Lu5Ir2 (C2/c): calculated and measured properties

Volume
- lab: 23.72 Å³/atom (diffraction)
- calculated, DFT-PBEsol: 23.47 Å³/atom
- calculated, r2SCAN+rVV10: 23.77 Å³/atom
- calculated, r2SCAN+SOC: 24.02 Å³/atom
- calculated, PET-MAD-S 1.6 (machine-learned potential): 23.95 Å³/atom
- calculated, MACE-MPA-0 (machine-learned potential): 24.58 Å³/atom
- calculated, DFT-r2SCAN: 24.13 Å³/atom